Q: What does r2SCAN meta-GGA give for rhombohedral PtTe in R3̄m?
A: The cell volume per atom is 23.6 Å3/atom.
Measurements on it find a volume of 22.65 Å³/atom (diffraction).

Q: What does HSEsol give for tetragonal germanium(IV) oxide?
A: The cell volume per atom is 9.1 Å3/atom.
Experimentally, GeO2 (P42/mnm) has a volume of 9.23 Å³/atom (diffraction).

Q: What does BEEF-vdW give for KSb5S8 in Pc?
A: The cell volume per atom is 29.1 Å3/atom.

Q: What does r2SCAN meta-GGA give for monazite-(Nd) (neodymium(III) phosphate)?
A: The cell volume per atom is 12.3 Å3/atom.
Measurements on NdPO4 (P21/c) find a volume of 12.14 Å³/atom (diffraction).

Task: estimate the rVV10 result for Ti2AlC MAX phase in P63/mmc.
Answer: cell volume per atom 14.1 Å3/atom

Q: What does MS2 give for rhombohedral SnP₂S₆ in R3?
A: The cell volume per atom is 24.8 Å3/atom.

Q: What does PBE+U give for NiTa2O6 in P42/mnm?
A: The cell volume per atom is 11.7 Å3/atom.
In the lab, it shows a volume of 11.33 Å³/atom (diffraction).

Q: What does PBE0 give for B2 zirconium cobalt in Pm3̄m?
A: The cell volume per atom is 17.1 Å3/atom.
In the lab, it shows a volume of 16.09 Å³/atom (diffraction).

Task: estimate the RPBE result for orthorhombic BaV₂O₆·H₂O in P2₁2₁2₁ (remark: it relaxed far from the starting structure).
Answer: cell volume per atom 16.1 Å3/atom

Task: estimate the MS2 result for haydeeite (Cu₃Mg(OH)₆Cl₂).
Answer: cell volume per atom 10.8 Å3/atom
Experiment gives Cu3Mg(OH)6Cl2 (P-3m1) a volume of 10.88 Å³/atom (293 K, diffraction).

Task: estimate the MACE-MPA-0 (a learned potential that was trained on PBE), at its own relaxed structure and not DFT's result for gamma-CuI in F-43m.
Answer: cell volume per atom 28.2 Å3/atom
In experiments on it, the volume is 29.08 Å³/atom (diffraction).

Task: estimate the HSEsol result for H-form phosphoric anhydride.
Answer: cell volume per atom 17.4 Å3/atom
Experimentally, it has a volume of 14.48 Å³/atom (diffraction).